compound & symmetry & case & experiment & functional & remark & result \\
\hline
Hg2Cd3S2Se3 & #160 & - & - & PET-OMat-S (machine-learned potential) & - & lowest optical phonon at the zone centre (negative if imaginary) 20.61 cm⁻¹ \\
In2GaAlN4 & #156 & - & - & PBE & - & mean electron effective mass 0.08 m_e \\
InMnF4 & #140 & - & - & PBE+U & - & formation energy -2.49 eV/atom \\
GeSi3 & #187 & - & Si0.75Ge0.25 (diamond-type random alloy, Fd-3m): highest zone-centre phonon 502 cm⁻¹ (film, 300 K, Raman scattering) & optB88-vdW & without LO-TO splitting & highest zone-center phonon frequency 481 cm-1 \\
MoVS2Se2 & #187 & - & - & LDA & - & density of states within about 0.2 eV of the Fermi level 0.529 states/eV per atom; largest spin moment on one atom 0.000 μB; spin polarisation near the Fermi level -4.72 % \\
15R-carborundum & #160 & - & SiC (P3m1): volume 10.35 Å³/atom (diffraction) & GFN1-xTB (tight binding) & - & volume 11.3 Å³/atom \\
MnVP2 & P-3m1 & - & - & PET-OMat-S (machine-learned potential) & - & bulk modulus 143 GPa \\
Ti2Ta2Ru5Al & Amm2 & +1% uniaxial strain along [001] & - & r²SCAN & - & lattice constant a 3.096 Å; lattice constant b 4.354 Å; lattice constant c 22.03 Å; density 11.07 g/cm³; mean distance to the nearest neighbour 2.647 Å; shortest distance from Ru to its first shell of neighbours 2.628 Å \\
Re4SeTe7 & #156 & - & - & PBEsol & doubtful: it includes the strain energy of another functional's geometry & formation energy 0.23 eV/atom \\
Fe3AlH & #221 & AFM, alternating (111) planes & - & PBE & doubtful: it includes the strain energy of another functional's geometry & energy relative to the ferromagnetic start 128.9 meV per Fe atom \\
Mo2STe3 & #187 & 12% unlike-species pairs, P3m1 ordering & - & PET-OMAD-S (machine-learned potential) & doubtful: it includes the strain energy of another functional's geometry & energy relative to the P3m1 order with 22% unlike pairs 11.37 meV/atom \\
Cs2SnGeI6 & P4/m & -3% uniaxial strain along [001], other dimensions held & Cs2SnGeI6 (alloy, R3m): band gap 1.5 eV (film, optical absorption) & LAK & - & computed smallest direct gap 0.475 eV \\
SiGe & #194 & - & - & PBEsol & - & density of states within about 0.2 eV of the Fermi level 0.345 states/eV per atom; mean Fermi velocity 11.72 10⁵ m/s; energy relative to the Cm structure 256.5 meV/atom \\
cubic calcium titanium trioxide & #221 & biaxial ε_∥ = +2%, (001) plane & unstrained CaTiO3 (Pnma): density 4.02 g/cm³ (ceramic, fired body) & PBE & - & density 3.756 g/cm³; mean distance to the nearest neighbour 2.110 Å; shortest distance from O to its first shell of neighbours 1.919 Å; longest distance from O to its first shell of neighbours 1.979 Å; strain normal to the (001) plane -1.078 % \\
V2TaMoSi4 & Pmm2 & - & - & SevenNet-l3i5 (machine-learned potential) & doubtful: it relaxed to a cell whose proportions differ from the given one's by over 8%; without LO-TO splitting & highest zone-center phonon frequency 409 cm-1 \\
Al2PAs & #160 & under uniaxial strain of +3% in the [0001] direction, other dimensions fixed & - & PBE & - & energy relative to the unstrained cell 8.922 meV/atom; uniaxial stress, positive in tension 4.221 GPa \\
boron nitride & - & free-standing 2D crystal, biaxial strain ε_∥ = +1.6% & - & PBE & without LO-TO splitting & highest zone-center phonon frequency 1255 cm-1 \\
cubic barium zirconium oxide & #221 & starting from the P4mm structure & Poisson's ratio 0.237 (polycrystal, 96% dense, 298 K), Debye temperature 544 K (from elastic constants, ultrasonic pulse echo) & MACE-MPA-0 (machine-learned potential) & - & Poisson's ratio (Hill average) 0.260; longitudinal speed of sound in a polycrystal 6.654 km/s; transverse speed of sound in a polycrystal 3.789 km/s; elastic Debye temperature 503.7 K \\
CaC2-II & C2/c & - & CaC2 (tetragonal, I4/mmm): formation enthalpy -14.1 kcal/mol & PET-OMat-S (machine-learned potential) & - & formation energy -0.08 eV/atom \\
tellurium & #221 & at 4.5 GPa & - & LDA & - & density of states within about 0.2 eV of the Fermi level 0.528 states/eV per atom \\
Hg2ZnS2Se & #156 & - & - & r2SCAN+rVV10 & without LO-TO splitting & highest zone-center phonon frequency 297 cm-1 \\
Ge3Bi2Te6 & #160 & biaxial ε_∥ = -0.5%, (0001) plane & unstrained Ge3Bi2Te6 (R3m): volume 28.37 Å³/atom (diffraction) & rev-vdW-DF2 & - & volume 30.6 Å³/atom \\
SnSi3C2Ge2 & #6 & at 10 GPa & - & PBEsol & - & density of states within about 0.2 eV of the Fermi level 0.220 states/eV per atom \\
Y2InN3 & #15 & - & - & PBE & - & energy relative to the Immm order 1.919 meV/atom \\